Computed values

Q: What does DFT-PBE give for cubic BaZrO3 (Pm-3m)?
A: The high-frequency dielectric constant is 4.87.
Experimentally, it has an electronic permittivity of 4.

Task: estimate the DFT-r2SCAN result for cubic SrGeO<sub>3</sub>.
Answer: high-frequency dielectric constant 4.28

Q: What does DFT-PBE give for B1 CaS?
A: The high-frequency dielectric constant is 4.99.

Q: What does HSE06+D3 give for rock-salt KBr?
A: The high-frequency dielectric constant is 2.48.
As measured, it has an electronic permittivity of 2.39 (low temperature).

Q: What does DFT-PBEsol give for BiSbTeSe<sub>2</sub> (R3m)?
A: The high-frequency dielectric constant is 31.2.
Measurements on BiSbTeSe2 (alloy, R-3m) find an electronic permittivity of 35 (in the basal plane, infrared reflectance and interference fringes).

Q: What does DFT-PBEsol give for orthorhombic Sb<sub>2</sub>Se<sub>3</sub> (Pnma) (based on the r²SCAN-rVV10 crystal structure) (remark: on the structure from r²SCAN+rVV10)?
A: The high-frequency dielectric constant is 17.9.
As measured, it has an electronic permittivity of 15.1 (Sb2S3 type, single crystal, along c, 300 K, infrared reflectivity).

Task: estimate the DFT-HSE06 result for gamma-CuBr.
Answer: high-frequency dielectric constant 4.16
When it is measured, the electronic permittivity is 4.4.

Task: estimate the DFT-r2SCAN result for rock-salt LiBr (Fm-3m) (crystal structure from r2SCAN with D4 dispersion).
Answer: high-frequency dielectric constant 3.24
Measurements on LiBr (Fm-3m) find an electronic permittivity of 3.2 (from n squared).

Q: What does DFT-HSE06 give for α-CsCl (based on the r²SCAN-rVV10 crystal structure) (remark: on the structure from r²SCAN+rVV10)?
A: The high-frequency dielectric constant is 2.74.
Measurements on it find an electronic permittivity of 2.6 (table mostly at 300 K).

Task: estimate the r2SCAN with independent particles and HSE06's gap result for Mg2Si (Fm-3m) (on the r2SCAN structure).
Answer: high-frequency dielectric constant 13.2
In the lab, it shows an electronic permittivity of 13.3.

Q: What does PBE+U give for K<sub>2</sub>Mo<sub>3</sub>O<sub>10</sub> (C2/c)?
A: The high-frequency dielectric constant is 3.06.

Q: What does RPBE give for rhombohedral Bi<sub>2</sub>Te<sub>3</sub> (R-3m) (remark: it relaxed far from the starting structure)?
A: The high-frequency dielectric constant is 14.6.
Experimentally, it has an electronic permittivity of 85 (in the basal plane).

Task: estimate the DFT-r2SCAN result for thenardite (Na<sub>2</sub>SO<sub>4</sub>).
Answer: high-frequency dielectric constant 2.19

Q: What does r2SCAN+U with independent particles and HSE06's gap give for Ba<sub>3</sub>Cr<sub>2</sub>O<sub>8</sub> (R-3m) (r2SCAN+U relaxed structure)?
A: The high-frequency dielectric constant is 4.04.

Task: estimate the r2SCAN+rVV10 with independent particles and r2SCAN+rVV10's gap result for paraelectric SbSI (Pnma) (based on the r²SCAN-rVV10 crystal structure).
Answer: high-frequency dielectric constant 10.4
Experimentally, SbSI (phase not stated) has an electronic permittivity of 10 (along c, 295 K).

Q: What does HSE06+D3 give for BaZnP<sub>2</sub>O<sub>7</sub> (P-1)?
A: The high-frequency dielectric constant is 2.79.

Q: What does DFT-r2SCAN give for tetragonal KN<sub>3</sub> (I4/mcm)?
A: The high-frequency dielectric constant is 2.48.
In experiments on it, the electronic permittivity is 2.3.

Q: What does DFT-PBEsol give for celestine (SrSO<sub>4</sub>) (Pnma)?
A: The high-frequency dielectric constant is 2.87.

Task: estimate the PBE+D3 result for BaTi<sub>4</sub>O<sub>9</sub> (Pmmn).
Answer: high-frequency dielectric constant 5.69

Task: estimate the DFT-PBEsol result for rhombohedral KIO<sub>3</sub>.
Answer: high-frequency dielectric constant 4.10

Task: estimate the HSEsol result for Dy-211 (BaDy<sub>2</sub>CuO<sub>5</sub>).
Answer: high-frequency dielectric constant 4.29

Task: estimate the r2SCAN+rVV10 with independent particles and r2SCAN+rVV10's gap result for AgGaTe<sub>2</sub> (I-42d) (based on the r²SCAN-rVV10 crystal structure).
Answer: high-frequency dielectric constant 10.4
In experiments on it, the electronic permittivity is 11.86 (in the basal plane, 300 K).

Q: What does RPBE give for K2NiF4-type Sr<sub>2</sub>TiO<sub>4</sub>?
A: The high-frequency dielectric constant is 4.93.
As measured, Sr2TiO4 (I4/mmm) has an electronic permittivity of 4.5 (powder, infrared reflectivity fit).

Task: estimate the PBEsol+U result for perovskite KCoF3 (Pm-3m) (remark: on the crystal relaxed again in that).
Answer: high-frequency dielectric constant 2.54
Experimentally, it has an electronic permittivity of 2.18 (infrared reflectivity fit).